First-principles data

At the r2SCAN+U level, Cs4TlPu3O12 in I4/mmm shows an average volume per atom of 18.2 Å3/atom. At the r²SCAN level, RbH3P2O6 in P-1 shows an electron effective mass m_e* at 14° to [11̄1] of 1.6 mₑ, a conduction-band effective mass at 23° from the a axis of 2.0 mₑ and an electron effective mass m_e* at 16° to [11̄1̄] of 8.8 mₑ. According to r²SCAN, α-Ca₂SiO₃(OH)₂ has a mean Bader charge on calcium atoms of 1.63 e, a mean Bader charge on hydrogen atoms of 0.60 e, a mean Bader charge on silicon atoms of 3.30 e and a mean Bader charge on oxygen atoms of -1.55 e. As measured, NiSbS (P213) has a band gap of 0 eV (metallic, no gap). At the r²SCAN level, NiSbS in Pmn21 shows a calculated band gap of 0.00 eV. According to r²SCAN, BaSr₂WN₄ in Pmn2₁ has a heat of formation of -1.12 eV atom⁻¹. At the r²SCAN level, ZrNiZn4 in Pmma shows a DOS at E_F of 0.47 per eV per atom. According to r²SCAN, KHC₄O₄Cl₂ in P1 has a shortest H–O distance of 1.06 angstrom, a shortest C–O distance of 1.22 angstrom, a NN C–C separation of 1.34 angstrom, a shortest C–Cl distance of 1.71 angstrom and a shortest K–O distance of 2.70 angstrom. When BeTe (F-43m) is measured, the density is 5.09 g/cm³ and the bulk modulus is 66.8 GPa. At the r²SCAN level, wurtzite BeTe in P6₃mc shows a shear modulus of elasticity of 42.4 GPa, a modulus of elasticity in tension of 103 GPa, a Poisson's ratio (μ) of 0.21, a theoretical density of 5.01 g cm⁻³, a K of 58.9 GPa and a universal anisotropy factor A_U of 0.18. According to r2SCAN+rVV10, Ba₂GdInSe₅ in Cmc2₁ has a shortest In–Se distance of 2.52 angstrom, a shortest Gd–Se distance of 2.78 angstrom and a shortest Ba–Se distance of 3.26 angstrom. According to r²SCAN, LaPd₃Al₂ in Cmcm has an interband part of Im ε(ω) at a photon energy of 3 eV of 11 and an interband part of Im ε(ω) at a photon energy of 5 eV of 7.0. At the r²SCAN level, CaLaC₄ in C2/m shows an absorption cross section per unit volume of a small sphere in water from 400 to 700 nm of 13 μm²/μm³ and an absorption cross section per unit volume of a small sphere in water from 700 to 1350 nm of 38 μm²/μm³. At the r²SCAN level, Fe₁₂GaSi₃ in R3̄m shows a Fe 3d projected DOS at the Fermi level (states/eV per Fe atom) of 0.79, a Ga 4s projected DOS at the Fermi level (states/eV per Ga atom) of 0.035, a Ga 4p projected DOS at the Fermi level (states/eV per Ga atom) of 0.23 and a Si 3p projected DOS at the Fermi level (states/eV per Si atom) of 0.22. At the r²SCAN level, 119Sn Mössbauer spectroscopy of CuMnSnS₄ in Imma shows a chemical isomer shift of tin relative to SnO₂ or CaSnO₃ of 1.26 mm/s, a Sn quadrupole splitting of 0.14 mm/s, a principal EFG component V_zz at the Sn site of -1.50 ×10²¹ V/m² and a (V_xx − V_yy)/V_zz at the Sn site of 0.73. According to r2SCAN+rVV10, C13H22B2N2Zn in P-1 has an elastic constant C45 of -0.2 GPa, an elastic constant C46 of 0.1 GPa and an elastic constant C56 of 0.5 GPa. According to HSE06, O1-NiO₂ in P3̄m1 has a calculated lowest direct bandgap of 2.73 eV and a calculated E_g (with SOC) of 2.49 eV. At the r2SCAN+U level, ZnNiGaO4 in C2/c shows an average electron effective mass of 1.10 mₑ.